Within HSE03, MoKS2 (space group P-1, triclinic) (-2% uniaxial strain along [100]) is found to have a computed energy gap of 1.34 eV.
Cd2ZnSeTe2 (space group P3m1) (-0.75% biaxial strain in the (0001) plane) was studied in PBEsol, where its computed energy gap equals 0.31 eV.
Within LDA, Ba3BPO3 (space group P6_3/mmc, hexagonal) (-1% biaxial strain in the (0001) plane) is found to have a computed energy gap of 1.25 eV.
SbFeO3 (space group R3m, rhombohedral) was studied in r2SCAN, where its computed energy gap equals 1.75 eV.
Within r2SCAN, Cd3Zn5S8 (space group P3m1) is found to have a computed energy gap of 1.71 eV.
Within optB88-vdW, LiBSe2 (space group Cm, monoclinic) (at 5 GPa) is found to have a computed energy gap of 0.00 eV.
Within PBE0@PBE, ordered Ga1.5Al0.5O3 (space group Cm, monoclinic) (+1% biaxial strain in the (100) plane) is found to have a computed energy gap of 4.81 eV. When Ga1.5Al0.5O3 (alloy, monoclinic beta, C2/m) is measured, the band gap is 5.15 eV (film, XPS energy loss onset).
elpasolite CLLC was studied in vdW-DF-C09, where its computed energy gap equals 4.74 eV.
α-NaS (space group P-62m) was studied in PBE+D3(BJ), where its computed energy gap equals 0.77 eV.
Within PBE, ordered Hf0.5Ti0.5Si0.5Ge0.5O4 (space group I-4m2, tetragonal) (on the lattice of HfZrSiGeO8) is found to have a computed energy gap of 2.65 eV.
Within WC, Pd3Ge (space group Pm-3m, cubic) is found to have a computed energy gap of 0.00 eV.
3R-MoSe2 (space group R3m) (-1.5% biaxial strain in the (0001) plane) was studied in r²SCAN0, where its computed energy gap equals 2.03 eV. In experiments on MoSe2 (3-layer polytype, R3m), the optical gap is 1.51 eV (nanostructure, 2 layers, photoluminescence).